Calculated properties

formula  space group  case  experiment  functional  result
orthorhombic Bi2Se3  -  +0.75% shear strain between [010] and [001]  unstrained Bi2Se3 (R-3m): band gap = 0.3 eV (298 K)  r2SCAN+D4  theoretical Eg^dir 1.274 eV
C7H3F2N  #11  -  -  DSH  theoretical Eg^dir 6.499 eV
2H-BaNiO3  #194  +2% biaxial strain in the (11-20) plane  -  TPSSh  theoretical Eg^dir 2.619 eV
wolframite InTaO4  #13  -1% biaxial strain in the (010) plane  -  GGA-PBEsol  theoretical Eg^dir 3.860 eV
Ga4In3N7  #160  -  -  PBE0  theoretical Eg^dir 1.942 eV
MnInSi  #62  on the lattice of MnAlSi  -  HSEsol  theoretical Eg^dir 1.736 eV
4H-SiC  -  +3.6% shear strain between [1-100] and [0001]  unstrained SiC (3C, F-43m): smallest direct gap = 6.0 eV (298 K)  GGA-PBEsol  theoretical Eg^dir 3.184 eV
InAl3BAs5  #8  -  -  evGW0@r2SCAN  theoretical Eg^dir 1.614 eV
HgB2GeO6  #148  -0.75% biaxial strain in the (11-20) plane  -  HSE  theoretical Eg^dir 4.118 eV
Li8Se3SO16  #3  -  -  evGW0@PBEsol  theoretical Eg^dir 7.769 eV; median ħω of optical transitions 14.74 eV
Ca2TiSnPN3  #6  +2.4% biaxial strain in the (001) plane  -  HSEsol  theoretical Eg^dir 0.923 eV
LaTaN2O  #69  +1.5% biaxial strain in the (001) plane  unstrained LaTaN2O (alloy, Imma): band gap = 2.0 eV (optical measurement)  PBE0  theoretical Eg^dir 2.218 eV
Sr3Mg2P4  C2/m  -1% biaxial strain in the (100) plane  -  HSE  theoretical Eg^dir 0.523 eV
AuInGeSe2S2  #5  -  -  HSE  theoretical Eg^dir 1.788 eV
In2Ti2O7  C2/m  -1% biaxial strain in the (001) plane  -  HLE17  theoretical Eg^dir 3.544 eV
Ga3Se2S  P3m1  -  -  HSE06+D3  theoretical Eg^dir 1.989 eV; reciprocal of the direction-averaged inverse hole effective mass 0.427 m_0
C7H5IO2  #4  at 4.5 GPa  -  vdW-DF  theoretical Eg^dir 1.719 eV
PbF4  C2/c  -  -  mBJ  theoretical Eg^dir 2.955 eV
Sr2AuO2I  #166  on the lattice of Ba2AuO2I  -  AM05  theoretical Eg^dir 2.527 eV
CdNb2O6  #12  -2.4% biaxial strain in the (001) plane  -  DFT-LDA  theoretical Eg^dir 3.100 eV
cassiterite (SnO2)  -  -0.75% biaxial strain in the (100) plane  unstrained SnO2 (P42/mnm): band gap = 3.5 eV (approximate)  HSEsol  theoretical Eg^dir 2.878 eV
CS2  P42/mnm  -  -  optPBE-vdW  theoretical Eg^dir 2.892 eV
GaAl3P2Sb2  #8  -  -  HLE17  theoretical Eg^dir 0.929 eV
KrF3  #14  at 1 GPa  -  HSE06+D3(BJ)  theoretical Eg^dir 4.924 eV